SrMgAgBi (F$\bar{4}$3m) by PET-OMAD-S (machine-learned potential) => average volume per atom 26 Å³/atom
Hf$_3$Sn (Pm$\bar{3}$n) by r2SCAN+D3(BJ)+SOC => average volume per atom 21 Å³/atom
HfAlSi (P$\bar{6}$2m) by SG4 => average volume per atom 16 Å³/atom
Heusler MnNi$_2$Sb (Fm$\bar{3}$m) by PBEsol => average volume per atom 13 Å³/atom [measured: volume 13.50 Å³/atom (diffraction)]
Fr$_2$GeCl$_4$ (I4/mmm) by BLYP+SOC => average volume per atom 39 Å³/atom
Ti$_2$Ru$_4$NiAl$_3$ (P4mm) by PET-OMat-S (machine-learned potential) => average volume per atom 14 Å³/atom
V$_4$NiPd (Cmmm), -3% biaxial strain in the (001) plane by r2SCAN => average volume per atom 13 Å³/atom
Pd$_2$Ni$_4$ZnCd$_5$ (I4/mmm), at 4.5 GPa by HSE06 => average volume per atom 15 Å³/atom
ordered Mg$_{0.5}$Zn$_{1.5}$Cu (Cmmm) by PBEsol => average volume per atom 15 Å³/atom
ErTeF (P4/nmm) by PBEsol => average volume per atom 20 Å³/atom
Cd$_2$OSe (P3m1), at 1 GPa by r2SCAN => average volume per atom 22 Å³/atom
Zr2SSeTe2 (P3m1, trigonal), under uniaxial strain of +0.5% in the [11-20] direction by rVV10 => average volume per atom 28 Å³/atom
BaAuAgSn2 (F222) by r2SCAN => average volume per atom 27 Å³/atom
eta-AuSn4 (Ccce), +0.8% uniaxial strain along [001] by PET-OMat-S (machine-learned potential) => average volume per atom 26 Å³/atom [measured: unstrained AuSn4 (Aea2): volume 24.84 Å³/atom (diffraction)]
CaAl2C2 (P-3m1), at 8 GPa by LDA => average volume per atom 12 Å³/atom
CsMg$_4$PAs$_2$ (P4/mmm), at 3 GPa by r2SCAN => average volume per atom 24 Å³/atom
TaMnIrAl (F$\bar{4}$3m) by r2SCAN50 => average volume per atom 14 Å³/atom
EuSnSeTe (R$\bar{3}$m) by PET-OMat-S (machine-learned potential) => average volume per atom 32 Å³/atom
K$_2$ZnSnBi$_2$ (P3m1) by PET-MAD-S 1.6 (machine-learned potential) => average volume per atom 38 Å³/atom
HfFe5 (Cmmm) by HSE06 => average volume per atom 14 Å³/atom
Ti2Pt2GeC (R3m) by PET-OMAD-S (machine-learned potential) => average volume per atom 16 Å³/atom
cubic double perovskite Ba$_2$ZnWO$_6$ by r2SCAN+SOC => average volume per atom 13 Å³/atom [measured: volume 13.37 Å³/atom (diffraction)]
LaAlO3 (R-3) by r2SCAN => average volume per atom 12 Å³/atom [measured: LaAlO3 (Pm-3m): volume 11.11 Å³/atom (diffraction)]
ordered SrS$_{0.5}$Se$_{0.5}$ (P4/mmm) by PET-OMat-S+D3(BJ) (machine-learned potential) => average volume per atom 28 Å³/atom
ZnGaAsS (R3m), +0.75% biaxial strain in the (0001) plane by LDA => average volume per atom 21 Å³/atom
Au2CdSiSe4 (I-42m) by PBEsol => average volume per atom 25 Å³/atom
NiPt$_2$Zn (P4/mmm) by vdW-DF-C09 => average volume per atom 13 Å³/atom
TiWSSe3 (P3m1) by BEEF-vdW => average volume per atom 22 Å³/atom
In$_2$Ga$_2$AsBi$_3$ (Pmm2) by r2SCAN => average volume per atom 33 Å³/atom
Sr$_2$Ti$_2$SnO$_8$ (C2/m) by rigid-ion Morse (force field) => average volume per atom 14 Å³/atom
ZnLaRu$_2$Ge$_2$ (P4mm) by PBEsol => average volume per atom 19 Å³/atom
MgYIr2Ga2 (P-3m1) by HSE06 => average volume per atom 18 Å³/atom